First-principles data

MACE-MPA-0 (machine-learned potential) gives Ru3Co5 (Pmm2) (+1.5% biaxial strain in the (010) plane) a V/N of 12.4 A^3/atom.

PBE+D3+U predicts that tetragonal ZnSnO2 (P4mm) (at 0.5 GPa) (remark: doubtful) has a hole conductivity effective mass (directional harmonic mean) of 1.067 m_e.

DFT (PBE) predicts that CuGaF4 (Cmmm) has a V/N of 13.2 A^3/atom.

r2SCAN meta-GGA predicts that trigonal Zn2MgO3 (P3m1) has a V/N of 11.8 A^3/atom.

revPBE+D3(BJ) predicts that monoclinic ordered In0.75Ga0.25Se (Pm) (-3.6% uniaxial strain along [100], other dimensions held) has a theoretical energy gap of 0.66 eV.

HSE06 hybrid DFT predicts that monoclinic ordered InP0.375As0.625 (Pm) has a theoretical direct band gap of 0.719 eV.

SevenNet-0 (machine-learned potential) predicts that tetragonal Au3Ni5 (I4/mmm) (-1% biaxial strain in the (110) plane) has an E_strained − E_unstrained of 1.283 meV atom⁻¹ and a mean in-plane stress (negative in compression) of -1.542 GPa.

r2SCAN meta-GGA gives monoclinic Ta2CN (C2/m) a theoretical energy gap of 0.00 eV.

r2SCAN meta-GGA gives tetragonal SnZr2Sr3O9 (P4/mmm) an E_form of -3.23 eV per atom.

DFT-LDA gives LaIr3 (R-3m) (at 12 GPa) a V/N of 17.1 A^3/atom.

PBE+D2 predicts that rhombohedral ordered Sc0.5Ga0.5N (R-3m) has a theoretical energy gap of 1.45 eV.

SevenNet-0 (machine-learned potential) gives ScYO3 (R3c) an E_form of -3.57 eV per atom.

DFT (PBEsol) gives tetragonal TaTiC2 (P4/mmm) (+2% uniaxial strain along [100]) (remark: without LO-TO splitting) a highest optical phonon frequency at Γ of 644 cm-1.

HSEsol gives cubic PtKCsF6 (F-43m) a theoretical energy gap of 4.96 eV.

vdW-DF-cx predicts that monoclinic HfSSe (P2/m) has a V/N of 23.0 A^3/atom.

DFT (PBE) gives Lu (P63/mmc) (-2.25% uniaxial strain along [0001]) a lattice constant a of 3.517 angstrom, a lattice parameter c of 5.345 angstrom, a density of 10.15 g/cm^3, a mean nearest-neighbor separation of 3.357 angstrom, a distance from lutetium to the closest atom in its first coordination shell of 3.357 angstrom and a largest Lu–ligand distance in the first coordination shell of 3.517 angstrom. Experimentally, unstrained Lu (P63/mmc) has a density of 9.841 g/cm³ (298 K). Experimentally, unstrained Lu (hcp, P63/mmc) has a = 3.5, c = 5.55 Å (298 K).

DFT (PBEsol) predicts that rhombohedral gallium oxide (R-3) has a theoretical direct band gap of 2.894 eV. Experimentally, Ga2O3 (β, C2/m) has a smallest direct gap of 4.9 eV (ARPES).

r2SCAN meta-GGA gives rhombohedral ordered GaSe0.75S0.25 (R3m) a conduction-band effective mass of 0.16 m_e.

PW91 predicts that SrCaHf2O6 (P4/mmm) (remark: doubtful) has a hole conductivity effective mass (directional harmonic mean) of 1.225 m_e.

DFT (PBEsol) predicts that cubic zirconia (Fm-3m) (at 4 GPa) has a V/N of 10.7 A^3/atom. As measured, ZrO2 (Fm-3m) at ambient pressure has a volume of 10.99 Å³/atom (diffraction).

DFT (PBEsol) gives trigonal Al5Cu (P-3m1) (on the lattice of TiAl5) a theoretical energy gap of 0.00 eV.

r2SCAN meta-GGA gives CuPt-ordered InGaSb2 (R3m) a V/N of 32.1 A^3/atom.

PET-OMat-S (machine-learned potential) predicts that TiNb2CN2 (P-6m2) has an incompressibility of 273 GPa.

MACE-MPA-0 (machine-learned potential) gives tetragonal InLiCs2Cl6 (P4/mmm) (remark: doubtful: it relaxed to a cell whose proportions differ from the given one's by over 8%; without LO-TO splitting) a highest optical phonon frequency at Γ of 301 cm-1. In experiments on InLiCs2Cl6 (R-3m), the highest zone-centre phonon is 321 cm⁻¹ (powder, Raman).

PBEsol+D3 gives gray antimony (Sb) (+4.5% shear strain between [0001] and [1-100]) (remark: doubtful: the k-mesh, or the interpolation on it, may be too coarse) a DOS within ~0.2 eV of E_F of 0.110 states/eV per atom.

r2SCAN meta-GGA predicts that a 2D sheet of ordered W0.5Mo0.5Se2 has a lattice constant a of 3.319 angstrom, a b-axis lattice constant of 5.749 angstrom, a mean nearest-neighbor separation of 2.532 angstrom, a thickness d from the bottommost to the topmost atom of 3.320 angstrom, a distance from molybdenum to the closest atom in its first coordination shell of 2.533 angstrom and a largest Mo–ligand distance in the first coordination shell of 2.539 angstrom.

WC predicts that Mn2Sb (P4/nmm) (spins alternating (110) planes) has a net magnetic moment μ of 0.50 μ_B/atom. When Mn2Sb (P4/nmm) is measured, the saturation moment per atom is 0.627 μB (0 K, absolute saturation).

r2SCAN+D3(BJ) predicts that SiBr4 (P21/c) (+0.75% uniaxial strain along [001]) has a largest Si–ligand distance in the first coordination shell of 2.196 angstrom.

DFT (PBEsol) predicts that hexagonal TiLa2N2S2 (P-6m2) (on the lattice of La2ZrN2S2) has a theoretical energy gap of 0.00 eV.

HSE06@PBE gives Ba2YNbO6 (Fm-3m) (+1.5% biaxial strain in the (001) plane, other dimensions held) a theoretical direct band gap of 4.777 eV. In experiments on unstrained Ba2YNbO6 (Fm-3m), the band gap is 3.8 eV (powder, diffuse reflectance).

r2SCAN meta-GGA gives cubic Cd3Cu (Pm-3m) an elastic stiffness coefficient c44 of 16.82 GPa, a Poisson's ratio (Voigt–Reuss–Hill average) of 0.403, a longitudinal sound speed in the polycrystalline material of 3.261 km/s, a S-wave velocity of the polycrystalline material of 1.317 km/s and a Debye temperature derived from elastic moduli of 168.4 K.

WC gives tetragonal Ga3PSb2 (I-4m2) a V/N of 25.7 A^3/atom.